{"formula": "TiCl4", "sg": "P2/c", "xc": "optB88-vdW", "V/N [Å³/atom]": 24.7, "experimental value": "TiCl4 (P21/c): volume = 29.62 Å³/atom (150 K, diffraction)"}
{"formula": "tetragonal Nb5Ge3", "case": "biaxial ε_∥ = -2%, (001) plane", "xc": "MACE-MPA-0 (machine-learned potential)", "V/N [Å³/atom]": 16.5}
{"formula": "Y4Pd4AlBi", "sg": "P4/m, tetragonal", "case": "uniaxially strained by -1.5% along [100]", "xc": "DFT (PBE)", "V/N [Å³/atom]": 22.3}
{"formula": "Hf3Nb2O10", "sg": "I4/mmm", "xc": "MACE-MPA-0 (machine-learned potential)", "V/N [Å³/atom]": 10.8}
{"formula": "SnSi3O8", "sg": "P3, trigonal", "xc": "DFT (PBEsol)", "V/N [Å³/atom]": 17.6}
{"formula": "SrCa2F6", "sg": "P-3m1, trigonal", "xc": "DFT (PBE)", "V/N [Å³/atom]": 15.1}
{"formula": "Ge5Si", "sg": "P3m1, trigonal", "case": "biaxial ε_∥ = -1%, (0001) plane", "xc": "Tersoff (force field)", "V/N [Å³/atom]": 21.8}
{"formula": "CoPdNi2Si8", "sg": "Cm, monoclinic", "xc": "DFT (r2SCAN)", "V/N [Å³/atom]": 13.5}
{"formula": "hcp Sc", "sg": "P63/mmc", "xc": "MACE-MPA-0 (machine-learned potential)", "V/N [Å³/atom]": 24.3, "experimental value": "volume = 25.00 Å³/atom (diffraction)"}
{"formula": "LiRhIn2", "sg": "Fm-3m, cubic", "xc": "DFT (PBE)", "V/N [Å³/atom]": 17.4}
{"formula": "B4NPAs2", "sg": "R3m, rhombohedral", "xc": "GFN1-xTB (tight binding)", "V/N [Å³/atom]": 11.1}
{"formula": "MnFeNi", "sg": "Imm2, orthorhombic", "case": "biaxial ε_∥ = +2.4%, (001) plane", "xc": "DFT (PBEsol)", "remark": "doubtful", "V/N [Å³/atom]": 10.5}
{"formula": "Fe6CoPd", "sg": "Amm2, orthorhombic", "xc": "DFT (PBEsol)", "V/N [Å³/atom]": 11.7}
{"formula": "CoAg2Cu5", "sg": "P3m1", "case": "-0.75% uniaxial strain along [1-100]", "xc": "PET-OMat-S (machine-learned potential)", "V/N [Å³/atom]": 13.3}
{"formula": "simple cubic arsenic", "xc": "PET-MAD-S 1.6 (machine-learned potential)", "V/N [Å³/atom]": 20.0, "experimental value": "As (R-3m): volume = 21.52 Å³/atom (299 K, diffraction)"}
{"formula": "YF3", "sg": "P-3m1", "xc": "DFT (r2SCAN)", "V/N [Å³/atom]": 14.6, "experimental value": "YF3 (Pnma): volume = 11.95 Å³/atom (diffraction)"}
{"formula": "CoCaCr4O8", "sg": "F-43m, cubic", "xc": "DFT (r2SCAN)", "remark": "not the ground state", "V/N [Å³/atom]": 11.1}
{"formula": "NaFeN", "sg": "P63mc", "case": "+0.5% biaxial strain in the (10-10) plane", "xc": "DFT (PBE)", "V/N [Å³/atom]": 13.0}
{"formula": "TaSbO5", "sg": "Pm, monoclinic", "xc": "DFT (PBE)", "V/N [Å³/atom]": 14.1}
{"formula": "Mg2CdZn2O5", "sg": "R3m, rhombohedral", "xc": "DFT (PBE)", "V/N [Å³/atom]": 13.2}
{"formula": "KEuHfWO6", "sg": "F-43m, cubic", "case": "pressurized to 1.5 GPa", "xc": "DFT (PBEsol)", "V/N [Å³/atom]": 12.8}
{"formula": "IrNiCu", "sg": "Fmm2", "xc": "PET-OMat-S (machine-learned potential)", "V/N [Å³/atom]": 12.9}
{"formula": "ZrPtSi4", "sg": "Amm2", "case": "at 6 GPa", "xc": "PET-MAD-S 1.6 (machine-learned potential)", "remark": "doubtful: it relaxed to a cell whose proportions differ from the given one's by over 8%", "V/N [Å³/atom]": 14.7}
{"formula": "high quartz (silicon dioxide)", "xc": "non-SCC DFTB (tight binding)", "V/N [Å³/atom]": 13.0, "experimental value": "volume = 13.23 Å³/atom (diffraction)"}